Compound	Symmetry	Case	Functional	Remark	Result	expt.
HgMgS₂	P-4m2	-	PBE+D3	-	ΔHf -0.95 eV/atom	-
wurtzite ZnO	P63mc	+1% biaxial strain in the (0001) plane	DFT (PBEsol)	-	strain component in the direction normal to (0001) -1.046 %	-
As₂CaCd₂	P-3m1	-	PET-MAD-S 1.6 (machine-learned potential)	-	mean atomic volume 24.2 A^3/atom	volume 23.99 Å³/atom (diffraction)
GeSi₃	P-4m2	biaxially strained by +3.6% in the (110) plane, cell otherwise fixed	PBE0	-	calculated bandgap 1.63 eV	-
B11 AgZr	P4/nmm	-	r2SCAN meta-GGA	-	ΔHf -0.13 eV/atom	-
α-CTa₂	P-3m1	-	PET-OMAD-S (machine-learned potential)	-	GH 110.0 GPa; E_Hill 284.9 GPa; single-crystal elastic constant C11 422.5 GPa; single-crystal elastic constant C12 117.2 GPa; single-crystal elastic constant C13 148.5 GPa; single-crystal elastic constant C33 418.0 GPa	-
H₂Lu	Fm-3m	in the ScH₂ lattice	DFT (PBEsol)	-	average nearest-neighbour interatomic distance 2.046 Å; Lu-site bond length averaged over the 8 nearest neighbours 2.046 Å	-
zinc-blende SZn	F-43m	at 2.5 GPa	GW (G0W0 from PBEsol)	-	calculated lowest direct band-gap energy E_dir 3.501 eV	SZn (β, F-43m) at ambient pressure: band gap 3.6 eV (0 K)
antifluorite Mg2Sn	Fm-3m	at 2 GPa	DFT (PBEsol)	-	cell parameter a 6.652 Å; density ρ 3.776 g/cm³; average nearest-neighbour interatomic distance 2.880 Å; shortest Sn–neighbor distance in the first coordination shell 2.880 Å; longest Sn–X distance (X = first-shell neighbor) 2.880 Å; change in cell volume -4.127 %	Mg2Sn (antifluorite, Fm-3m) at ambient pressure: a = 6.765 Å (298 K), density 3.53 g/cm³
rock-salt MgSe	Fm-3m	at 1.5 GPa	MACE-MPA-0+D3(BJ) (machine-learned potential)	-	mean atomic volume 19.5 A^3/atom	-
MgPd₃	I4/mmm	-	PET-MAD-S 1.6 (machine-learned potential)	-	ΔHf -0.46 eV/atom	-
CuIrMo₂	Pmm2	-	PET-OMat-S (machine-learned potential)	-	lowest optical phonon frequency at Γ (imaginary shown as negative) 103.3 cm^-1	-
anatase TiO2	I41/amd	+4.5% biaxial strain in the (110) plane	DFT (PBEsol)	-	calculated bandgap 2.07 eV	unstrained TiO2 (anatase, I41/amd): band gap 3.2 eV (bulk)
bcc Na	-	at 8 GPa	DFT (PBEsol)	-	single-crystal elastic constant C44 12.87 GPa; Poisson's ratio νH in the Hill approximation 0.411	Na (bcc, Im-3m) at ambient pressure: Poisson's ratio 0.342; Na (cubic, Im-3m) at ambient pressure: C44 4.19 GPa (single crystal, 299 K)
rock-salt BrNa	Fm-3m	-	revTPSS	-	directional harmonic mean hole mass ⟨1/mh*⟩⁻¹ 1.038 m_0	-
BiCl₆Cs₂Na	Fm-3m	-	DFT (PBEsol)	-	mean atomic volume 31.5 A^3/atom	volume 31.87 Å³/atom (298 K, diffraction)
KH	Fm-3m	-	GW (G0W0 from PBE)	-	calculated lowest direct band-gap energy E_dir 6.109 eV	-
B2NAs	P-4m2	-1% biaxial strain in the (100) plane	revTPSS	-	E_strained − E_unstrained 3.128 meV/atom; average in-plane stress (σxx + σyy)/2 (tensile > 0) -5.161 GPa	-
C₂HfSi	P3m1	uniaxially strained by +1% along [1-100]	DFT (PBEsol)	-	mean ε_trans -0.315 %	-
tetragonal O₂Zr	-	uniaxially strained by +3% along [110]	DFT (PBE)	-	mean atomic volume 11.7 A^3/atom	unstrained O2Zr (P42/nmc): volume 11.16 Å³/atom (diffraction)
AsCMoTa	P3m1	-	SevenNet-l3i5 (machine-learned potential)	-	incompressibility 195 GPa	-
MoP₃TaV	P3m1	in the TaNbMoP₃ lattice	DFT (PBEsol)	-	room-temperature resistivity 28.0 micro-ohm cm	-
TeZn	-	-	rSCAN	doubtful: it includes the strain energy of another functional's geometry	ΔE relative to the WZ phase -5.91 meV/atom	-
Ge₃Si	P-4m2	-	HSEsol	-	calculated lowest direct band-gap energy E_dir 1.161 eV	-
hexagonal La₂O₂S	-	biaxial ε∥ = +0.8%, (0001) plane	HSE06@PBE	-	calculated bandgap 4.44 eV	-
NaTlO2	R-3m	-	WC	-	calculated bandgap 0.66 eV	-
AlRuTi₂	P4/mmm	-	MACE-MPA-0 (machine-learned potential)	-	single-crystal elastic constant C44 69.20 GPa; Poisson's ratio νH in the Hill approximation 0.333; polycrystalline longitudinal sound velocity 5.550 km/s; isotropic aggregate VS 2.775 km/s; θD from the mean sound velocity 374.6 K	-
CdTe	-	at 2 GPa	r2SCAN meta-GGA	-	mean atomic volume 33.5 A^3/atom	CdTe (F-43m) at ambient pressure: volume 34.01 Å³/atom (diffraction)
Bi₂ClLuO₄	P4/mmm	-	r2SCAN meta-GGA	-	mean atomic volume 16.5 A^3/atom	volume 16.18 Å³/atom (diffraction)
AlBN₂	R3m	biaxially strained by +1.6% in the (0001) plane, cell otherwise fixed	SevenNet-0 (machine-learned potential)	-	E_strained − E_unstrained 7.215 meV/atom; average in-plane stress (σxx + σyy)/2 (tensile > 0) 8.456 GPa	-
CuRu	P-6m2	-	r2SCAN meta-GGA	-	mean atomic volume 12.8 A^3/atom	-
NaCl-type BaO	-	-	DFT (PBEsol)	-	Poisson's ratio νH in the Hill approximation 0.293; polycrystalline longitudinal sound velocity 4.572 km/s; isotropic aggregate VS 2.476 km/s; θD from the mean sound velocity 299.7 K	Poisson's ratio 0.297 (isotropic average of measured elastic constants), longitudinal speed of sound 4.489 km/s (rock salt, 280 K, adiabatic, Hill average of single-crystal constants, ultrasonic pulse), transverse speed of sound 2.476 km/s (rock salt, 296 K, adiabatic, Hill average of single-crystal constants, ultrasonic pulse), Debye temperature 291 K (NaCl structure, from elastic constants, from measured elastic constants)